Simulation summary

- Ti3O [P-31c, no. 163]: r2SCAN highest phonon frequency ω_max 495 1/cm, DOS-weighted average phonon frequency ωav 294 1/cm, Debye temperature ΘD based on the mean phonon frequency ⟨ω⟩ 564 K, largest gap in the phonon spectrum 68 1/cm, phonon zero-point energy EZP 54.7 meV atom⁻¹, specific heat cv at 298 K 0.523 kJ/(kg K)
- gamma-selenium(IV) oxide: r²SCAN+rVV10 highest phonon frequency ω_max 958 1/cm, zone-center wavenumber νLO of the highest longitudinal mode 958 1/cm, DOS-weighted average phonon frequency ωav 363 1/cm, Debye temperature ΘD based on the mean phonon frequency ⟨ω⟩ 696 K, largest gap in the phonon spectrum 136 1/cm, phonon zero-point energy EZP 67.4 meV atom⁻¹
- Sc3NiSi3 [C2/m, no. 12]: r2SCAN highest phonon frequency ω_max 394 1/cm, DOS-weighted average phonon frequency ωav 244 1/cm, Debye temperature ΘD based on the mean phonon frequency ⟨ω⟩ 468 K, largest gap in the phonon spectrum 17 1/cm, phonon zero-point energy EZP 45.3 meV atom⁻¹, specific heat cv at 298 K 0.555 kJ/(kg K)
- CeNF [P4/nmm, no. 129]: r2SCAN highest phonon frequency ω_max 646 1/cm, zone-center wavenumber νLO of the highest longitudinal mode 612 1/cm, DOS-weighted average phonon frequency ωav 277 1/cm, Debye temperature ΘD based on the mean phonon frequency ⟨ω⟩ 530 K, largest gap in the phonon spectrum 0 1/cm, phonon zero-point energy EZP 51.4 meV atom⁻¹
- 1T-cobalt ditelluride: r²SCAN+rVV10 highest phonon frequency ω_max 247 1/cm, DOS-weighted average phonon frequency ωav 143 1/cm, Debye temperature ΘD based on the mean phonon frequency ⟨ω⟩ 274 K, largest gap in the phonon spectrum 50 1/cm, phonon zero-point energy EZP 26.5 meV atom⁻¹, specific heat cv at 298 K 0.227 kJ/(kg K) [measured: CoTe2 (orthorhombic marcasite, Pnnm): Debye temperature 273.1 K (single crystal, calorimetric, heat capacity)]
- BaMnRhO6 [P312]: r2SCAN (remark: may be too low, without LO-TO splitting) highest phonon frequency ω_max 674 1/cm
- AgScP2O7 [C2, no. 5]: r2SCAN highest phonon frequency ω_max 1232 1/cm, zone-center wavenumber νLO of the highest longitudinal mode 1228 1/cm, DOS-weighted average phonon frequency ωav 474 1/cm, Debye temperature ΘD based on the mean phonon frequency ⟨ω⟩ 909 K, largest gap in the phonon spectrum 164 1/cm, phonon zero-point energy EZP 88.1 meV atom⁻¹
- TlCl (thallium(I) chloride) [Cmcm, no. 63]: r²SCAN+rVV10 highest phonon frequency ω_max 179 1/cm, zone-center wavenumber νLO of the highest longitudinal mode 179 1/cm, DOS-weighted average phonon frequency ωav 79 1/cm, Debye temperature ΘD based on the mean phonon frequency ⟨ω⟩ 151 K, largest gap in the phonon spectrum 0 1/cm, phonon zero-point energy EZP 14.6 meV atom⁻¹ [measured: TlCl (Pm-3m): zone-centre LO phonon 158 cm⁻¹ (infrared reflectivity oscillator fit); TlCl (cubic, Pm-3m): Debye temperature 126 K (single crystal)]
- Zr2MoO4(PO4)2 (zirconium molybdate phosphate) [Pbcn, no. 60]: r2SCAN highest phonon frequency ω_max 1217 1/cm, zone-center wavenumber νLO of the highest longitudinal mode 1217 1/cm, DOS-weighted average phonon frequency ωav 457 1/cm, Debye temperature ΘD based on the mean phonon frequency ⟨ω⟩ 877 K, largest gap in the phonon spectrum 166 1/cm, phonon zero-point energy EZP 85.0 meV atom⁻¹
- MgCdSi2As4 [I-4, no. 82]: r2SCAN highest phonon frequency ω_max 416 1/cm, zone-center wavenumber νLO of the highest longitudinal mode 407 1/cm, DOS-weighted average phonon frequency ωav 212 1/cm, Debye temperature ΘD based on the mean phonon frequency ⟨ω⟩ 408 K, largest gap in the phonon spectrum 58 1/cm, phonon zero-point energy EZP 39.5 meV atom⁻¹
- KPrS2 [R-3m, no. 166]: r²SCAN+rVV10 highest phonon frequency ω_max 295 1/cm, zone-center wavenumber νLO of the highest longitudinal mode 295 1/cm, DOS-weighted average phonon frequency ωav 164 1/cm, Debye temperature ΘD based on the mean phonon frequency ⟨ω⟩ 314 K, largest gap in the phonon spectrum 0 1/cm, phonon zero-point energy EZP 30.5 meV atom⁻¹
- BaLa2In2O7 [P4_2/mnm, no. 136]: r2SCAN highest phonon frequency ω_max 673 1/cm, DOS-weighted average phonon frequency ωav 263 1/cm, Debye temperature ΘD based on the mean phonon frequency ⟨ω⟩ 505 K, largest gap in the phonon spectrum 0 1/cm, phonon zero-point energy EZP 48.9 meV atom⁻¹, specific heat cv at 298 K 0.337 kJ/(kg K)
- 6H-ZnSe [P63mc]: r2SCAN highest phonon frequency ω_max 249 1/cm, zone-center wavenumber νLO of the highest longitudinal mode 249 1/cm, DOS-weighted average phonon frequency ωav 154 1/cm, Debye temperature ΘD based on the mean phonon frequency ⟨ω⟩ 295 K, largest gap in the phonon spectrum 0 1/cm, phonon zero-point energy EZP 28.6 meV atom⁻¹ [measured: ZnSe (F-43m): zone-centre LO phonon 250 cm⁻¹ (300 K, Raman), Debye temperature 273 K]
- CuTiO3 (copper titanate) [P-1, no. 2]: r2SCAN highest phonon frequency ω_max 797 1/cm, zone-center wavenumber νLO of the highest longitudinal mode 797 1/cm, DOS-weighted average phonon frequency ωav 366 1/cm, Debye temperature ΘD based on the mean phonon frequency ⟨ω⟩ 703 K, largest gap in the phonon spectrum 0 1/cm, phonon zero-point energy EZP 68.1 meV atom⁻¹
- LiFeAs2O7 [C2, no. 5]: r²SCAN+U highest phonon frequency ω_max 986 1/cm, zone-center wavenumber νLO of the highest longitudinal mode 986 1/cm, DOS-weighted average phonon frequency ωav 403 1/cm, Debye temperature ΘD based on the mean phonon frequency ⟨ω⟩ 773 K, largest gap in the phonon spectrum 191 1/cm, phonon zero-point energy EZP 74.9 meV atom⁻¹
- Y2Co(SO4)2(TeO3)2 [P-1]: r²SCAN+U highest phonon frequency ω_max 1222 1/cm, zone-center wavenumber νLO of the highest longitudinal mode 1221 1/cm, DOS-weighted average phonon frequency ωav 428 1/cm, Debye temperature ΘD based on the mean phonon frequency ⟨ω⟩ 820 K, largest gap in the phonon spectrum 210 1/cm, phonon zero-point energy EZP 79.5 meV atom⁻¹
- SnSe2 (tin(IV) selenide) [Fd-3m, no. 227]: r²SCAN+rVV10 highest phonon frequency ω_max 246 1/cm, zone-center wavenumber νLO of the highest longitudinal mode 245 1/cm, DOS-weighted average phonon frequency ωav 137 1/cm, Debye temperature ΘD based on the mean phonon frequency ⟨ω⟩ 264 K, largest gap in the phonon spectrum 8 1/cm, phonon zero-point energy EZP 25.6 meV atom⁻¹ [measured: SnSe2 (1T, CdI2-type, P-3m1): Debye temperature 180 K (powder, calorimetric, low-temperature heat capacity)]
- AgHf2TeO8 [Cmmm, no. 65]: r2SCAN highest phonon frequency ω_max 836 1/cm, DOS-weighted average phonon frequency ωav 357 1/cm, Debye temperature ΘD based on the mean phonon frequency ⟨ω⟩ 685 K, largest gap in the phonon spectrum 0 1/cm, phonon zero-point energy EZP 66.4 meV atom⁻¹, specific heat cv at 298 K 0.317 kJ/(kg K)
- EuVO4 (europium vanadate) [I4_1/a, no. 88]: r2SCAN highest phonon frequency ω_max 878 1/cm, zone-center wavenumber νLO of the highest longitudinal mode 877 1/cm, DOS-weighted average phonon frequency ωav 370 1/cm, Debye temperature ΘD based on the mean phonon frequency ⟨ω⟩ 710 K, largest gap in the phonon spectrum 230 1/cm, phonon zero-point energy EZP 68.9 meV atom⁻¹
- ThRu4P12 [Im-3, no. 204]: r2SCAN (remark: may be too low, without LO-TO splitting) highest phonon frequency ω_max 480 1/cm
- SrZr(PO4)2 [P-1]: r2SCAN highest phonon frequency ω_max 1217 1/cm, zone-center wavenumber νLO of the highest longitudinal mode 1217 1/cm, DOS-weighted average phonon frequency ωav 474 1/cm, Debye temperature ΘD based on the mean phonon frequency ⟨ω⟩ 910 K, largest gap in the phonon spectrum 235 1/cm, phonon zero-point energy EZP 88.2 meV atom⁻¹
- Cu2MgO4 [I4_1/a, no. 88]: r2SCAN highest phonon frequency ω_max 708 1/cm, DOS-weighted average phonon frequency ωav 385 1/cm, Debye temperature ΘD based on the mean phonon frequency ⟨ω⟩ 739 K, largest gap in the phonon spectrum 34 1/cm, phonon zero-point energy EZP 71.7 meV atom⁻¹, specific heat cv at 298 K 0.599 kJ/(kg K)
- BaSr2S3 [Immm, no. 71]: r²SCAN+rVV10 highest phonon frequency ω_max 284 1/cm, zone-center wavenumber νLO of the highest longitudinal mode 284 1/cm, DOS-weighted average phonon frequency ωav 151 1/cm, Debye temperature ΘD based on the mean phonon frequency ⟨ω⟩ 290 K, largest gap in the phonon spectrum 0 1/cm, phonon zero-point energy EZP 28.2 meV atom⁻¹
- La2PtO4 [Cmce, no. 64]: r2SCAN highest phonon frequency ω_max 607 1/cm, DOS-weighted average phonon frequency ωav 277 1/cm, Debye temperature ΘD based on the mean phonon frequency ⟨ω⟩ 531 K, largest gap in the phonon spectrum 0 1/cm, phonon zero-point energy EZP 51.5 meV atom⁻¹, specific heat cv at 298 K 0.273 kJ/(kg K)
- SrCaZnSbAs [Cmc2_1, no. 36]: r²SCAN+rVV10 highest phonon frequency ω_max 255 1/cm, DOS-weighted average phonon frequency ωav 134 1/cm, Debye temperature ΘD based on the mean phonon frequency ⟨ω⟩ 257 K, largest gap in the phonon spectrum 0 1/cm, phonon zero-point energy EZP 24.9 meV atom⁻¹, specific heat cv at 298 K 0.308 kJ/(kg K)
- Tl2GeSe3 [P-1, no. 2]: r²SCAN+rVV10 highest phonon frequency ω_max 313 1/cm, zone-center wavenumber νLO of the highest longitudinal mode 313 1/cm, DOS-weighted average phonon frequency ωav 107 1/cm, Debye temperature ΘD based on the mean phonon frequency ⟨ω⟩ 205 K, largest gap in the phonon spectrum 50 1/cm, phonon zero-point energy EZP 19.9 meV atom⁻¹
- MgZrCl6 [P-31c]: r²SCAN+rVV10 highest phonon frequency ω_max 386 1/cm, DOS-weighted average phonon frequency ωav 186 1/cm, Debye temperature ΘD based on the mean phonon frequency ⟨ω⟩ 357 K, largest gap in the phonon spectrum 43 1/cm, phonon zero-point energy EZP 34.6 meV atom⁻¹, specific heat cv at 298 K 0.560 kJ/(kg K)
- perovskite LuGaO3: r2SCAN highest phonon frequency ω_max 674 1/cm, DOS-weighted average phonon frequency ωav 342 1/cm, Debye temperature ΘD based on the mean phonon frequency ⟨ω⟩ 656 K, largest gap in the phonon spectrum 15 1/cm, phonon zero-point energy EZP 63.6 meV atom⁻¹, specific heat cv at 298 K 0.332 kJ/(kg K)
- CaCo3V4O12 [P1, no. 1]: r²SCAN+U highest phonon frequency ω_max 775 1/cm, zone-center wavenumber νLO of the highest longitudinal mode 760 1/cm, DOS-weighted average phonon frequency ωav 354 1/cm, Debye temperature ΘD based on the mean phonon frequency ⟨ω⟩ 679 K, largest gap in the phonon spectrum 24 1/cm, phonon zero-point energy EZP 65.8 meV atom⁻¹
- Li2CeN2 [P-3m1]: r2SCAN highest phonon frequency ω_max 647 1/cm, zone-center wavenumber νLO of the highest longitudinal mode 638 1/cm, DOS-weighted average phonon frequency ωav 336 1/cm, Debye temperature ΘD based on the mean phonon frequency ⟨ω⟩ 644 K, largest gap in the phonon spectrum 0 1/cm, phonon zero-point energy EZP 62.4 meV atom⁻¹
- BaMg4Mn6O15 [Im-3m, no. 229]: r²SCAN+U (remark: may be too low, without LO-TO splitting) highest phonon frequency ω_max 655 1/cm
- Sr3Gd4O9 [R3]: r2SCAN highest phonon frequency ω_max 640 1/cm, DOS-weighted average phonon frequency ωav 253 1/cm, Debye temperature ΘD based on the mean phonon frequency ⟨ω⟩ 485 K, largest gap in the phonon spectrum 19 1/cm, phonon zero-point energy EZP 47.0 meV atom⁻¹, specific heat cv at 298 K 0.332 kJ/(kg K)